Compound  Symmetry  Case  lab value  Method  E$_{form}$ [eV/atom]
Nb13 O15 V2  P4/mmm, no. 123  -  -  DFT (r2SCAN)  -2.21
Sc4C3  R-3m  -  -  DFT (r2SCAN)  -0.52
O4 Zn2 Zr1  Cc, no. 9  -  -  DFT (r2SCAN)  -2.49
Mn3Ir5Al4  P4mm  -  -  DFT (r2SCAN)  -0.78
Al1 N6 Ta3  I4$_{1}$/amd, no. 141  -  -  DFT (r2SCAN)  -1.16
Mg1 Mn2 P4 Rh2  P2$_{1}$/m, no. 11  -  -  r2SCAN+rVV10  -0.64
Co1 Cr1 Ga4  P4/mmm, no. 123  -  -  DFT (r2SCAN)  -0.12
At  Cmcm, no. 63  nonmagnetic calculation  -  r2SCAN+rVV10  -0.02
NH4CuF3  Pna21  -  -  DFT (r2SCAN)  -1.25
Ta4Nb2Mn7H3  R32  -  -  DFT (r2SCAN)  -0.10
Ni1 Te5 Zn3  Pbam, no. 55  -  -  r2SCAN+rVV10  -0.38
Au2 Mo1 S4  Pm, no. 6  -  -  r2SCAN+rVV10  -0.41
Fe1 K1 O2  Cc, no. 9  -  Fe1 K1 O2 (Pbca): formation enthalpy -691 kJ/mol (298 K, thermochemical tables)  r2SCAN+U  -1.80
Cr1 Na1 P2 S6  P2$_{1}$/c, no. 14  -  -  DFT (r2SCAN)  -0.72
As4 Co1 Fe3  P2$_{1}$/m, no. 11  -  -  DFT (r2SCAN)  -0.12
Fe1 Mn1  Imma, no. 74  -  -  DFT (r2SCAN)  0.10
Ba3 K2 O13 Re2 Ta2  Cmcm, no. 63  -  -  DFT (r2SCAN)  -2.65
CsFe(O2)2  I41/a  -  -  r2SCAN+U  -0.99
I6 Sr2 Zn1  P$\bar{1}$, no. 2  -  -  DFT (r2SCAN)  -1.51
AlSi3N5  P21/m  -  -  DFT (r2SCAN)  -1.30
HfCuAg2  P4/nmm  -  -  DFT (r2SCAN)  -0.06
La1 N6 Nb1 Ta2  P2$_{1}$/c, no. 14  -  -  DFT (r2SCAN)  -1.35
B3 Ni5  P4/ncc, no. 130  -  -  DFT (r2SCAN)  0.07
Mn2 Mo1 O6  P$\bar{1}$, no. 2  -  -  r2SCAN+U  -1.93